Simulation summary

Task: estimate the DFT-PBE result for a (0 0 1) slab of diamond-cubic germanium in Fd-3m (H-capped slab of thickness 17.3 Å).
Answer: ionization potential (IP) 4.51 eV

Q: What does DFT (r2SCAN) give for a (0001) slab of hexagonal sodium antimonide (4.8 Å thin film)?
A: The ionization potential (IP) is 2.80 eV.
Measurements on Na3Sb (P63/mmc) find an ionisation energy of 3.1 eV (film, effective photoemission threshold of photocathode).

Task: estimate the DFT-PBE result for a (0 1 0) slab of ordered TaAs0.5P0.5 in Imm2 (3.4 Å thin film).
Answer: ionization potential (IP) 4.81 eV

Q: What does HSE06@PBE give for a (11-20) slab of ordered Mg0.5Cd0.5S0.5Se0.5 in P3m1 (4.2 Å thin film)?
A: The ionization potential (IP) is 7.01 eV.

Q: What does revPBE+D3 give for a (11-20) slab of ordered Mg0.5Cd0.5S in P3m1 (4.1 Å thin film)?
A: The ionization potential (IP) is 6.45 eV.

Q: What does DFT-PBE give for an atomically thin sheet of AgP2BiS6 (remark: doubtful)?
A: The ionization potential (IP) is 6.24 eV.

Task: estimate the DFT-PBE result for an atomically thin sheet of α-germanium selenide (3L).
Answer: ionization potential (IP) 4.52 eV
Experimentally, GeSe (orthorhombic (GeS-type, Pnma)) has an ionisation energy of 5.47 eV (photoemission).

Task: estimate the WC result for a (11-20) slab of wurtzite cadmium selenide in P63mc (8.6 Å thin film).
Answer: ionization potential (IP) 5.81 eV
In the lab, CdSe (P63mc) shows an ionisation energy of 6.62 eV (photoemission).

Task: estimate the RPBE result for a (0 1 0) slab of LiBC5 in Amm2 (7.6 Å thin film).
Answer: ionization potential (IP) 5.22 eV

Task: estimate the HSE06@PBE result for a sheet of BiOCl.
Answer: ionization potential (IP) 8.02 eV

Task: estimate the HSE06@PBE result for a (1 0 0) slab of Li3AgCl3Br in I4mm (10.3 Å thin film).
Answer: ionization potential (IP) 7.02 eV

Task: estimate the PBE0@PBE result for a (1 0 0) slab of SnSi2Ge3 in I-4m2 (H-capped slab of thickness 4.0 Å).
Answer: ionization potential (IP) 5.41 eV

Task: estimate the WC result for a (0 0 1) slab of rutile manganese(II) fluoride in P42/mnm (6.6 Å thin film) (remark: not the ground state).
Answer: ionization potential (IP) 4.52 eV

Task: estimate the HSE06@PBE result for a (10-10) slab of ordered Si0.5Ge0.5 in R-3m (H-capped slab of thickness 6.9 Å).
Answer: ionization potential (IP) 5.25 eV

Q: What does PBE+D3(BJ) give for a (0 1 0) slab of BaSeS in Cc (7.2 Å thin film)?
A: The ionization potential (IP) is 3.67 eV.

Q: What does hybrid DFT (HSE06) give for a (0 0 1) slab of marcasite iron disulfide (5.1 Å thin film) (remark: doubtful: the k-mesh, or the interpolation on it, may be too coarse)?
A: The ionization potential (IP) is 5.23 eV.

Task: estimate the DFT-PBEsol result for a (0 0 1) slab of ordered Sc0.5In0.5N in I41/amd (6.8 Å thin film).
Answer: ionization potential (IP) 3.89 eV

Q: What does DFT-PBEsol give for a (0 0 1) slab of dititanium carbide in Fd-3m (4.3 Å thin film)?
A: The ionization potential (IP) is 3.85 eV.

Q: What does revPBE+D3(BJ) give for a (0 0 1) slab of γ-lithium aluminate (4.7 Å thin film)?
A: The ionization potential (IP) is 5.99 eV.

Q: What does DFT-PBE give for a (11-20) slab of ordered AlSb0.5P0.5 in R3m (8.2 Å thin film)?
A: The ionization potential (IP) is 4.98 eV.

Task: estimate the DFT (r2SCAN) result for an atomically thin sheet of yttrium(III) selenide in R-3m (3L).
Answer: ionization potential (IP) 6.83 eV

Task: estimate the DFT-PBE result for a (10-11) slab of lonsdaleite (carbon) (H-capped slab of thickness 6.8 Å).
Answer: ionization potential (IP) 3.52 eV

Q: What does WC give for a (0 1 0) slab of ordered In0.25Ga0.75As0.75Sb0.25 in Cm (6.3 Å thin film)?
A: The ionization potential (IP) is 4.93 eV.

Q: What does DFT-PBE give for a (11-20) slab of SrSnSe2 in R-3m (6.6 Å thin film)?
A: The ionization potential (IP) is 3.58 eV.

Task: estimate the r2SCAN+D3(BJ) result for an atomically thin sheet of Sn3SSe5 in Cm (2L) (remark: doubtful).
Answer: ionization potential (IP) 6.24 eV

Task: estimate the HSE06@PBE result for the (100) surface of orthorhombic ZnGeN2 in Pna21 (8.2 Å film).
Answer: ionization potential (IP) 6.44 eV

Q: What does PBE+D3(BJ) give for the (110) surface of GaAlN2 in P4/mmm (16.6 Å film)?
A: The ionization potential (IP) is 4.31 eV.

Task: estimate the PBEsol+D3(BJ) result for an atomically thin sheet of BiSbSeTe2 in C2/m (2L).
Answer: ionization potential (IP) 4.91 eV

Task: estimate the DFT-PBEsol result for a (11-20) slab of ordered InP0.6As0.4 in R3m (6.3 Å thin film).
Answer: ionization potential (IP) 5.08 eV

Q: What does DFT-PBE give for a (11-20) slab of rubidium hexafluoroarsenate in R-3 (11.7 Å thin film)?
A: The ionization potential (IP) is 9.36 eV.

Q: What does PBE+D3 give for the (001) surface of θ-Al2O3 in C2/m (10.9 Å film)?
A: The ionization potential (IP) is 6.62 eV.

Q: What does HSE06@PBE give for a thin (001)-oriented layer of sodium chloride (ca. 14 Å thick)?
A: The ionization potential (IP) is 7.71 eV.